First-principles data

| Crystal | Symmetry | Case | Functional | Remark | Result | lab value |
|---|---|---|---|---|---|---|
| In2PAs | P-4m2 | - | GGA-PBEsol | doubtful: the gap is so narrow that the bands may be crossed or inverted | calculated minimum vertical band gap 0.091 eV | - |
| bismuth oxytelluride | I4/mmm, tetragonal | cell parameters taken from Bi2O2Se | GGA-PBEsol | - | softest optical mode frequency at q = 0 (negative if unstable) 81.99 1/cm | - |
| KSnI2Br | Amm2, orthorhombic | P = 3 GPa | PET-OMat-S (machine-learned potential) | - | volume 40.7 A^3/atom | - |
| ThIr5 | P6/mmm | - | optB86b-vdW | - | density of states within about 0.2 eV of the Fermi energy 1.096 states/eV per atom | - |
| NaCrV2O6 | Cmm2, orthorhombic | - | PBE+U | - | unit-cell edge length a 7.314 angstrom; unit cell dimension b 7.694 angstrom; cell length c 4.825 angstrom | - |
| zirconium nitride | P6_3/mmc, hexagonal | +3% biaxial strain parallel to (0001) | r²SCAN | - | softest optical mode frequency at q = 0 (negative if unstable) 157.6 1/cm | - |
| ordered In0.5Ga0.5N | P3m1, trigonal | under uniaxial strain of -4.5% in the [1-100] direction | GGA-PBE | - | softest optical mode frequency at q = 0 (negative if unstable) 100.8 1/cm | - |
| ordered LiNb0.5Ta0.5Se3 | R-3, rhombohedral | - | PET-OMAD-S (machine-learned potential) | - | bulk modulus B_0 46 GPa | - |
| Pb2HfO4 | I4/mmm, tetragonal | P = 4 GPa | HSE06@PBE | - | calculated minimum vertical band gap 2.805 eV | - |
| CSi2 | P3m1, trigonal | - | LDA | - | volume 12.4 A^3/atom | - |
| SnPtSSe3 | P3m1, trigonal | - | optB88-vdW | doubtful: the gap is so narrow that the bands may be crossed or inverted | calculated minimum vertical band gap 1.164 eV | - |
| cadmium oxide | - | 2D form | revPBE | - | ionization potential (IP) 3.71 eV | - |
| W4Se5Te3 | P3m1 | -3.6% biaxial strain in the (0001) plane | PET-OMAD-S+D3(BJ) (machine-learned potential) | - | volume 19.3 A^3/atom | - |
| hcp copper | - | - | GGA-PBE | - | volume 12.0 A^3/atom | Cu (Fm-3m): volume 11.79 Å³/atom (293 K, diffraction) |
| ordered CdS0.5Se0.5 | Cm, monoclinic | Cm ordered phase, 50% dissimilar pairs | r²SCAN | - | volume 27.2 A^3/atom | - |
| Ta5MoC3N3 | Imm2, orthorhombic | - | PET-OMat-S (machine-learned potential) | - | isotropic shear modulus μ (Hill approximation) 160.5 GPa; Young's modulus E in the Hill approximation 406.6 GPa; isotropic Poisson ratio (VRH) 0.267; speed of sound (longitudinal, polycrystalline) 6.292 km s⁻¹; shear sound speed (polycrystalline) 3.549 km s⁻¹; θ_D^el 517.5 K | - |
| NbW2Mo3 | C2/m, monoclinic | -0.8% biaxial strain parallel to (001) | PET-MAD-S 1.6 (machine-learned potential) | - | volume 16.0 A^3/atom | - |
| ordered W0.5Mo0.5S0.5Te1.5 | P3m1, trigonal | under uniaxial strain of -2% in the [11-20] direction | mBJ | doubtful | hole conductivity effective mass (directional harmonic mean) 0.709 m_e | - |
| WMo2Al | Ama2, orthorhombic | - | r²SCAN | - | longest Al–neighbour distance in the first coordination sphere 2.781 angstrom | - |
| Sc2AlN3 | P-3m1, trigonal | under uniaxial strain of +1% in the [11-20] direction | rVV10 | - | calculated energy gap 0.38 eV | - |
| ordered In0.5Ga0.5AlO3 | R3, rhombohedral | (10-10) biaxial strain, ε_∥ = -3.6%, ε_⊥ = 0 | LDA | doubtful | hole conductivity effective mass (directional harmonic mean) 1.615 m_e | - |
| TiSiC2 | R3m, rhombohedral | - | r2SCAN+D3(BJ)-ATM | - | softest optical mode frequency at q = 0 (negative if unstable) 179.5 1/cm | - |
| CoNiGeSi | P2_1, monoclinic | +1.6% biaxial strain parallel to (001) | WC | - | density of states within about 0.2 eV of the Fermi energy 0.480 states/eV per atom; E_strained − E_unstrained 4.961 meV/atom; ⟨σ_∥⟩ (tension positive) 3.994 GPa | - |
| TiMoAl4 | Amm2, orthorhombic | - | PET-MAD-S 1.6 (machine-learned potential) | - | E_form -0.35 eV/atom | - |
| In2GaPAs2 | Immm, orthorhombic | P = 1 GPa | PET-OMat-S (machine-learned potential) | - | volume 21.3 A^3/atom | - |
| 2H-aluminum phosphide | - | - | HSE06@PBE | - | calculated energy gap 2.69 eV | AlP (phase not stated): band gap 2.45 eV (approximate) |
| Hf2ZrC3 | P-3m1 | - | GGA-PBEsol | - | volume 12.4 A^3/atom | - |
| YLaAl2O6 | P-3m1, trigonal | - | SevenNet-0+D3(BJ) (machine-learned potential) | - | c44 107.8 GPa | - |
| vanadium dioxide | I4/mmm, tetragonal | +1% biaxial strain parallel to (100) | r²SCAN | - | volume 23.2 A^3/atom | unstrained VO2 (P21/c): volume 9.84 Å³/atom (diffraction) |
| ordered Ge0.25Si0.75O2 | Fmm2, orthorhombic | - | r²SCAN | - | E_form -2.69 eV/atom | - |
| PbSnCl4 | - | 2D form, uniaxial strain ε_xx = +4%, x ∥ shortest lattice vector | r²SCAN | - | ionization potential (IP) 6.98 eV | - |
| Bi2SeTe2 | - | 2D form | r²SCAN | - | calculated energy gap 1.13 eV | - |